According to AM05, Sn2ScTaBe2 in P-3m1 (at 4 GPa) has a density of states within about 0.2 eV of the Fermi level of 0.266 states/eV per atom.

According to r2SCAN meta-GGA, stannite Cu2MnSnS4 in I-42m has a density of states within about 0.2 eV of the Fermi level of 0.057 states/eV per atom, a spin polarisation near the Fermi level of 35.85 % and a largest spin moment on one atom of 4.021 μB. In the lab, it shows an ordered moment of 4.28 μB (single crystal, for Mn, 2 K, single-crystal neutron diffraction).

According to DFT (PBEsol), InAuO in Cmme (at 9 GPa) has a density of states within about 0.2 eV of the Fermi level of 0.125 states/eV per atom.

At the DFT-LDA level, Fe2CaPAs in I4mm (-1% uniaxial strain along [100]) shows a density of states within about 0.2 eV of the Fermi level of 0.472 states/eV per atom, an energy relative to the unstrained cell of 1.174 meV/atom and a uniaxial stress, positive in tension of -2.323 GPa.

According to PW91, NiPtCoFe in Pmmm (+1.6% biaxial strain in the (001) plane, other dimensions held) has a density of states within about 0.2 eV of the Fermi level of 0.729 states/eV per atom, a mean Fermi velocity of 3.310 10⁵ m/s, a spin polarisation near the Fermi level of -53.06 %, a largest spin moment on one atom of 2.967 μB, an energy relative to the unstrained cell of 9.989 meV/atom and a mean in-plane stress, positive in tension of 7.126 GPa.

According to rev-vdW-DF2, PbCuZr in P6_3/mmc (+2.4% biaxial strain in the (0001) plane) has a density of states within about 0.2 eV of the Fermi level of 0.433 states/eV per atom.

According to SCAN, Pb2GeSi5 in Cm (remark: doubtful) has a density of states within about 0.2 eV of the Fermi level of 0.059 states/eV per atom.

At the r2SCAN+rVV10 level, SnCuO2 in P4mm (remark: doubtful) shows a density of states within about 0.2 eV of the Fermi level of 0.243 states/eV per atom.

According to PBE+D3, InAgAu3 in P3m1 (-1% biaxial strain in the (0001) plane) has a density of states within about 0.2 eV of the Fermi level of 0.330 states/eV per atom, an energy relative to the unstrained cell of 1.711 meV/atom and a mean in-plane stress, positive in tension of -1.191 GPa.

According to DFT (PBE), Co2FeAl in Fm-3m has a density of states within about 0.2 eV of the Fermi level of 0.239 states/eV per atom, a mean Fermi velocity of 6.750 10⁵ m/s, a spin polarisation near the Fermi level of 71.61 % and a largest spin moment on one atom of 2.772 μB. Measurements on CoFe0.5Al0.5 (Pm-3m) find an ordered moment of 2.68 μB (film, 10 nm, for Fe, 300 K, XMCD sum rules).

At the DFT (PBE) level, Ti3ZrSi2Ge2 in Pmm2 shows a density of states within about 0.2 eV of the Fermi level of 0.497 states/eV per atom.

According to DFT (PBE), NiPd3Co2Fe2 in P2/m (-1.6% biaxial strain in the (001) plane) has a density of states within about 0.2 eV of the Fermi level of 0.878 states/eV per atom, a spin polarisation near the Fermi level of -68.98 %, a largest spin moment on one atom of 2.919 μB, an energy relative to the unstrained cell of 8.314 meV/atom and a mean in-plane stress, positive in tension of -6.537 GPa.

At the WC level, MgZnGeSb2 in P-6m2 (at 0.5 GPa) shows a density of states within about 0.2 eV of the Fermi level of 0.360 states/eV per atom.

At the DFT (PBE) level, TiZrBa2Se6 in P-3m1 (at 3 GPa) shows a density of states within about 0.2 eV of the Fermi level of 0.316 states/eV per atom.

According to PBE+SOC, CaAgGaSb2 in P3m1 (+1% biaxial strain in the (10-10) plane) has a density of states within about 0.2 eV of the Fermi level of 0.282 states/eV per atom.

According to DFT (PBE), Pb3Ga in P6_3/mmc (+3% biaxial strain in the (0001) plane, other dimensions held) has a density of states within about 0.2 eV of the Fermi level of 0.584 states/eV per atom and a mean in-plane stress, positive in tension of 2.237 GPa.

At the DFT (PBEsol) level, BiAgCs2Sb2 in P-4m2 shows a density of states within about 0.2 eV of the Fermi level of 0.197 states/eV per atom.

According to DFT (PBE), ZnIr2C2 in I4/mmm has a density of states within about 0.2 eV of the Fermi level of 0.235 states/eV per atom.

At the DFT (PBE) level, Pt2Ni2GeSi3 in Pm (+2% biaxial strain in the (010) plane, other dimensions held) shows a density of states within about 0.2 eV of the Fermi level of 0.365 states/eV per atom, an energy relative to the unstrained cell of 11.43 meV/atom and a mean in-plane stress, positive in tension of 6.271 GPa.

According to r2SCAN meta-GGA, NiTiGe2Si2 in C2 has a density of states within about 0.2 eV of the Fermi level of 0.515 states/eV per atom.

At the DFT (PBE) level, SnPdAg2 in Pm (-1% biaxial strain in the (001) plane) shows a density of states within about 0.2 eV of the Fermi level of 0.387 states/eV per atom, an energy relative to the unstrained cell of 1.294 meV/atom and a mean in-plane stress, positive in tension of -1.158 GPa.

At the DFT (PBE) level, CoSc3C4 in Immm shows a density of states within about 0.2 eV of the Fermi level of 0.384 states/eV per atom.

At the PBE+D4 level, In6NBr3 in Fm-3m (on the lattice of Li6NBr3) shows a density of states within about 0.2 eV of the Fermi level of 0.543 states/eV per atom.

At the DFT (PBEsol) level, BaCuRuAs2 in I-4m2 (+2% uniaxial strain along [001]) shows a density of states within about 0.2 eV of the Fermi level of 0.751 states/eV per atom.

According to DFT (PBE), In2NSb in Pmn2_1 has a density of states within about 0.2 eV of the Fermi level of 0.206 states/eV per atom.

At the LAK level, Ga2NAs in P3m1 shows a density of states within about 0.2 eV of the Fermi level of 0.102 states/eV per atom.

At the DFT-LDA level, AlV in P4/mmm shows a density of states within about 0.2 eV of the Fermi level of 0.703 states/eV per atom, a mean Fermi velocity of 3.605 10⁵ m/s, an elastic constant C11 of 339.9 GPa, an elastic constant C12 of 34.45 GPa, an elastic constant C13 of 112.8 GPa and an elastic constant C33 of 258.3 GPa.

At the DFT (PBE) level, Pb2TiVO6 in P4/mmm shows a density of states within about 0.2 eV of the Fermi level of 0.287 states/eV per atom.

At the rVV10 level, ZrWS2Te2 in P-6m2 shows a density of states within about 0.2 eV of the Fermi level of 0.578 states/eV per atom.

At the DFT (PBEsol) level, NbZrHfN3 in P3m1 (+0.8% biaxial strain in the (0001) plane) shows a density of states within about 0.2 eV of the Fermi level of 0.357 states/eV per atom, an energy relative to the unstrained cell of 2.041 meV/atom and a mean in-plane stress, positive in tension of 3.701 GPa.

According to r2SCAN meta-GGA, NbTaCN in Pmm2 (+1% uniaxial strain along [010]) has a density of states within about 0.2 eV of the Fermi level of 0.528 states/eV per atom, a mean Fermi velocity of 3.737 10⁵ m/s, an energy relative to the unstrained cell of 1.685 meV/atom and a uniaxial stress, positive in tension of 4.829 GPa.

At the LDA (VWN) level, RuTiSr2O6 in P4/mmm (+3% biaxial strain in the (001) plane) shows a density of states within about 0.2 eV of the Fermi level of 0.338 states/eV per atom.